Within GGA-PBEsol, aluminum phosphate [P$\bar{4}$2$_{1}$m] is found to have a theoretical E$_{g}$^dir of 3.647 eV.
Within PBE+D3(BJ), GaAlO$_{3}$ [R3] is found to have a theoretical E$_{g}$^dir of 3.729 eV. Experiment gives GaAlO3 (alloy, R-3c) a band gap of 6.45 eV (film, XPS energy-loss onset).
Within revTPSS, Pb2ZrTiO6 [P4/mmm] (at 5 GPa, started as P4/mmm) is found to have a theoretical E$_{g}$^dir of 2.237 eV.
Within HSE06@PBE, 2H delafossite silver indium oxide (-1% biaxial strain in the (0001) plane) is found to have a theoretical E$_{g}$^dir of 2.319 eV. When unstrained AgInO2 (3-layer polytype, R-3m) is measured, the smallest direct gap is 3.0 eV (powder, diffuse reflectance).
Ba$_{3}$O$_{2}$Se [I4/mmm] (on the lattice of Ba3O2S) was studied in HSE06@PBE, where its theoretical E$_{g}$^dir equals 2.477 eV.
AlB$_{2}$P$_{3}$ [P3m1] was studied in HSE06@PBE, where its theoretical E$_{g}$^dir equals 2.277 eV.
Ba3ZrSn2O9 [P4/mmm] (on the lattice of Ba3ZrTi2O9) was studied in GGA-PBEsol, where its theoretical E$_{g}$^dir equals 2.573 eV.
Within LDA, CdSnS$_{2}$ [R3m] is found to have a theoretical E$_{g}$^dir of 0.659 eV.
Within HSE06@PBE, Ga2AlN3 [P3m1] (+2.4% uniaxial strain along [11-20]) is found to have a theoretical E$_{g}$^dir of 3.834 eV. As measured, Ga2AlN3 (alloy, P63mc) has a band gap of 4.09 eV (film, photoluminescence peak).
Within PBE0, WMoSi4 [P2] (remark: doubtful: the step to a band edge, which was taken from another method's bands, may not hold here) is found to have a theoretical E$_{g}$^dir of 1.732 eV.
KNaLi2Se2 [P4mm] (+2% biaxial strain in the (001) plane) was studied in PBE0@PBE, where its theoretical E$_{g}$^dir equals 3.699 eV.
ordered Al$_{0.25}$In$_{0.5}$Ga$_{0.25}$N [Cm] was studied in GGA-PBE, where its theoretical E$_{g}$^dir equals 0.740 eV.
Ba2SiN2Cl2 [C2/m] (at 2 GPa) was studied in GGA-PBE, where its theoretical E$_{g}$^dir equals 3.055 eV.
Ga$_{3}$Al$_{3}$P$_{5}$As [P3m1] (+1% biaxial strain in the (0001) plane) was studied in GGA-PBEsol, where its theoretical E$_{g}$^dir equals 1.202 eV.
calcite-type scandium borate (+3.6% shear strain between [0001] and [1-100]) was studied in GW (G0W0 from PBE), where its theoretical E$_{g}$^dir equals 6.994 eV.
GeSiO4 [C2] was studied in HSE, where its theoretical E$_{g}$^dir equals 6.324 eV.
Within GFN1-xTB (tight binding), ordered Ge$_{0.5}$Si$_{2.5}$N$_{4}$ [R$\bar{3}$m] (+2.4% biaxial strain in the (0001) plane, other dimensions held) is found to have a theoretical E$_{g}$^dir of 1.739 eV.
Ba3SnTi2O9 [P4/mmm] was studied in PBE0, where its theoretical E$_{g}$^dir equals 3.996 eV.
Li$_{3}$NbS$_{4}$ [P$\bar{4}$3m] (on the lattice of Li3CrS4) was studied in HSEsol, where its theoretical E$_{g}$^dir equals 4.016 eV.
wurtzite AlSb [P63mc] (+1.5% shear strain between [11-20] and [0001]) was studied in GW (G0W0 from PBE), where its theoretical E$_{g}$^dir equals 1.428 eV. In the lab, unstrained AlSb (zincblende, F-43m) shows a smallest direct gap of 2.2 eV (300 K).
Within LDA, hexaindium heptasulfide [P2$_{1}$/m] (on the lattice of In6Se7) is found to have a theoretical E$_{g}$^dir of 0.506 eV. In the lab, unstrained In6S7 (P21/m) shows a band gap of 0.93 eV (optical band-edge spectroscopy).
Within PBE0, cuprite cuprous oxide is found to have a theoretical E$_{g}$^dir of 2.830 eV. When it is measured, the band gap is 2.2 eV (direct).
Within HSE06@PBE, Cd3SeTe2 [Imm2] (+1.5% biaxial strain in the (010) plane) is found to have a theoretical E$_{g}$^dir of 1.140 eV.
Within LDA, Mo4SSe7 [Pm] is found to have a theoretical E$_{g}$^dir of 1.066 eV.
HgTiO2Cl2 [Pmm2] was studied in GW (G0W0 from PBE), where its theoretical E$_{g}$^dir equals 2.924 eV.
Within GGA-PBEsol, a two-dimensional (2D) nanosheet of GST124 is found to have a theoretical E$_{g}$^dir of 0.804 eV.
ordered Ge$_{0.4}$Si$_{0.6}$ [Cm] was studied in GGA-PBE, where its theoretical E$_{g}$^dir equals 0.914 eV.
Ga$_{6}$PAs$_{5}$ [P3m1] (-1.2% biaxial strain in the (10-10) plane) was studied in r²SCAN, where its theoretical E$_{g}$^dir equals 0.932 eV.
Within LDA (VWN), KScO$_{2}$ [R$\bar{3}$m] (+0.8% biaxial strain in the (0001) plane) is found to have a theoretical E$_{g}$^dir of 3.937 eV.
Within GGA-PBEsol, Sr2TiZrO6 [P4/mmm] (at 4.5 GPa) is found to have a theoretical E$_{g}$^dir of 2.079 eV.
Ca$_{2}$ZrSnO$_{6}$ [Fm$\bar{3}$m] was studied in HSE06@PBE, where its theoretical E$_{g}$^dir equals 5.442 eV.
Within r²SCAN, ordered Ca$_{0.5}$Sr$_{0.5}$TiO$_{3}$ [Pmm2] (+2.25% uniaxial strain along [100]) is found to have a theoretical E$_{g}$^dir of 2.579 eV.